Calculated properties

Crystal & Space group & Case & Method & Result & observed \\
\hline
monoclinic Al$_2$W$_2$O$_7$ & C2/m, No. 12 & - & r²SCAN & unit cell dimension a 7.006 Å; length of lattice vector b 7.101 Å; length of lattice vector c 5.031 Å; mass density 7.284 g/cm3; mean nearest-neighbour distance 1.789 Å; ∠(a, c) of the conventional cell 103.6 ° & - \\
triclinic C$_{12}$H$_4$I$_4$O$_2$S$_4$ & P$\bar{1}$, No. 2 & at p = 1.5 GPa & r²SCAN+D3(BJ) & unit cell dimension a 6.710 Å; length of lattice vector b 7.226 Å; length of lattice vector c 9.559 Å; mass density 3.366 g/cm3; mean nearest-neighbour distance 1.424 Å; minimum distance from S to its nearest neighbors 1.715 Å & C12H4I4O2S4 (P-1): a = 7.1, b = 7.729, c = 9.751 Å (single crystal, 300 K, synchrotron single-crystal X-ray diffraction, on the paper's own axes) \\
tetragonal Nb$_5$Te$_4$ & I4/m, No. 87 & -1% (001) biaxial strain & r²SCAN & unit cell dimension a 10.27 Å; length of lattice vector c 3.752 Å; mass density 8.184 g/cm3; mean nearest-neighbour distance 2.801 Å; minimum distance from Nb to its nearest neighbors 2.785 Å; distance from niobium to the furthest atom in its first coordination sphere 2.997 Å & unstrained Nb5Te4 (Ti5Te4 type, I4/m): a = 10.231, c = 3.719 Å \\
tetragonal Mg$_4$Pd$_3$In & P4/mmm, No. 123 & uniaxial strain ∥ [001]: +1.2% & r²SCAN & unit cell dimension a 4.458 Å; length of lattice vector c 6.880 Å; mass density 6.453 g/cm3; mean nearest-neighbour distance 2.772 Å; minimum distance from Mg to its nearest neighbors 2.726 Å; distance from magnesium to the furthest atom in its first coordination sphere 3.152 Å & - \\
LaCoGe & P4/nmm & -1.5% biaxial strain in the (001) plane & GGA-PBEsol & unit cell dimension a 4.068 Å; length of lattice vector c 7.101 Å; mass density 7.644 g/cm3; mean nearest-neighbour distance 2.588 Å; minimum distance from Co to its nearest neighbors 2.380 Å; distance from cobalt to the furthest atom in its first coordination sphere 2.380 Å & unstrained LaCoGe (P4/nmm): a = 4.194, c = 7.028 Å (diffraction) \\
half-Heusler NiMnSb & - & - & GGA-PBEsol & unit cell dimension a 5.819 Å; mass density 7.933 g/cm3; mean nearest-neighbour distance 2.520 Å; minimum distance from Ni to its nearest neighbors 2.520 Å; distance from nickel to the furthest atom in its first coordination sphere 2.520 Å & a = 5.905 Å (diffraction), density 7530 kg/m³ (C1_b half-Heusler) \\
monoclinic Ca$_3$TaO$_6$ & C2/m, No. 12 & +3% (100) biaxial strain & r²SCAN & unit cell dimension a 9.870 Å; length of lattice vector b 5.999 Å; length of lattice vector c 5.881 Å; mass density 4.674 g/cm3; mean nearest-neighbour distance 2.102 Å; minimum distance from Ca to its nearest neighbors 2.339 Å & - \\
orthorhombic Bi$_2$Te$_3$ (bismuth telluride) & Fdd2, No. 43 & -2% (100) biaxial strain & GGA-PBEsol & unit cell dimension a 13.65 Å; length of lattice vector b 13.76 Å; length of lattice vector c 7.140 Å; mass density 7.935 g/cm3; mean nearest-neighbour distance 3.033 Å; minimum distance from Bi to its nearest neighbors 2.991 Å & unstrained Bi2Te3 (R-3m): density 7.8587 g/cm³ \\